First-principles data

Compound & Symmetry & System & observed & Functional & Remark & Result \\
\hline
tetragonal FeBa₂F₆ & I4/mmm & antiferromagnetic order between adjacent (001) planes & FeBa2F6 (I4/mmm): ordered moment 3.46 μB (for Fe, 4.2 K) & HSE06 & - & largest atomic spin magnetic moment 3.719 Bohr magnetons \\
C6H6O4 & P21 & at 1 GPa & - & r2SCANh & - & calculated Eg (direct) 4.333 eV \\
tetragonal PtFe₅Mn₂ & P4mm & - & - & LDA & doubtful: it includes the strain energy of another functional's geometry & formation energy per atom 0.08 eV per atom \\
triclinic C₉H₅N & P1̄ & (001) biaxial strain, ε = +1.5% & - & r2SCAN+D3(BJ) & - & calculated Eg (direct) 3.175 eV \\
hexagonal Li₂Pd₃Sr & P6/mmm & - & - & r2SCAN & - & calculated bandgap 0.00 eV \\
rhombohedral SnS₂ (tin(IV) sulfide) & R3̄m & under 1 GPa & - & rev-vdW-DF2 & - & V/N 22.3 Å3/atom \\
TiAl2 & I41/amd & at 10 GPa & - & PBEsol+DMFT & - & largest screened d-shell local moment in the paramagnetic phase 0.094 Bohr magnetons; maximum equal-time d-shell moment 1.651 Bohr magnetons; quasiparticle mass enhancement 1/Z 1.132 \\
MgHg3Se3Te & P3m1 & -3% biaxial strain in the (11-20) plane & - & r2SCAN & - & elastic strain energy 9.911 meV/atom; mean in-plane stress (negative in compression) -1.643 GPa \\
monoclinic ordered Ba₀.₅Ca₀.₅Mn₂As₂ & Pm & (001) biaxial strain, ε = -1% & - & HSE06 & - & electronic DOS in a window of about ±0.2 eV centered on the Fermi energy 0.234 states/eV per atom; spin polarization ratio near the Fermi energy 21.27 %; largest atomic spin magnetic moment 4.089 Bohr magnetons \\
hexagonal Ga₂Cd₃Sr & P6/mmm & - & - & rMS-RPBEl & - & formation energy per atom -0.21 eV per atom \\
trigonal TaSnTiS₆ & P3m1 & uniaxial strain ε = -0.5% along [112̄0] & - & r2SCAN & - & electronic DOS in a window of about ±0.2 eV centered on the Fermi energy 0.300 states/eV per atom \\
trigonal W₂SnSe₄Te₂ & P3m1 & - & - & r2SCAN+rVV10 & - & density 8.148 g/cm³; avg. NN distance rNN 2.778 Å; a 3.329 Å; c-axis lattice parameter 22.46 Å; average distance from the Sn site to its 6 nearest neighbors 3.262 Å \\
Y2FeNiGe4 & Amm2 & - & - & PBEsol & - & Debye temperature from elastic constants 296.2 K \\
tetragonal CrZrGe & I4/mmm & - & - & MACE-MPA-0 (machine-learned potential) & not the ground state & V/N 16.6 Å3/atom \\
trirutile-type Bi₂MgO₆ & - & uniaxial strain ε = +3% along [110] & Bi2MgO6 (P42/mnm): band gap 1.8 eV (approximate, n-type conducting) & PBEsol & - & calculated bandgap 0.00 eV \\
pyrite-type lead(IV) oxide & - & uniaxial strain ε = +3% along [111] & unstrained PbO2 (P42/mnm): volume 13.87 Å³/atom (diffraction) & PBEsol & - & V/N 13.0 Å3/atom \\